Calculated properties

crystal; symmetry; lab value; theory; remark; volume per atom [Å^3/atom]
FeNi; No. 187; FeNi (P4/mmm): volume = 11.49 Å³/atom (diffraction); MEAM (force field); -; 11
GaNi4La; No. 187; -; PET-OMat-S (machine-learned potential); -; 15
alpha-quartz SiO2; No. 152; volume = 12.56 Å³/atom (diffraction); PBE; -; 13
Au2InSnBi2; R3m; -; PBEsol; -; 26
YSc3Pt4Bi4; P-43m; -; LDA; -; 22
GeSb2Te4; R3m; -; rVV10; -; 33
Ge2SnSiO8; No. 1; -; PBE; -; 16
monoclinic ZrO2; No. 14; volume = 11.70 Å³/atom (diffraction); PBEsol; -; 12
beta-MgCl2; -; volume = 22.68 Å³/atom (diffraction); rev-vdW-DF2; -; 22
Hf5NbC6; C2/m; -; PBE; -; 12
Al4PAs3; No. 121; -; PBEsol; -; 22
SnTiZrSiO8; No. 119; -; SevenNet-0 (machine-learned potential); -; 12
beta-GaN; -; GaN (P63mc): volume = 11.52 Å³/atom (diffraction); PET-OMat-S (machine-learned potential); -; 12
InGaS2; P3m1; -; PET-MAD-S 1.6+D3(BJ) (machine-learned potential); -; 24
CoAl3; No. 221; -; PBEsol; -; 13
Cu5Ni; No. 12; -; PET-MAD-S 1.6 (machine-learned potential); -; 11
TaTiGe2; No. 38; -; PET-OMat-S (machine-learned potential); doubtful; 17
B2SbP; No. 115; -; PBEsol; -; 14
zinc-blende GaP; No. 216; volume = 20.24 Å³/atom (diffraction); PBEsol; -; 20
PbAs2O6; No. 162; -; PBE; -; 14
In4GaNAs4; Imm2; -; GFN1-xTB (tight binding); -; 24
Nb2TaV3C6; No. 174; -; PET-OMAD-S (machine-learned potential); -; 11
TaCu3Se3S; No. 160; -; PET-OMat-S (machine-learned potential); -; 23
FeCoNi; Imm2; -; PET-OMat-S (machine-learned potential); -; 11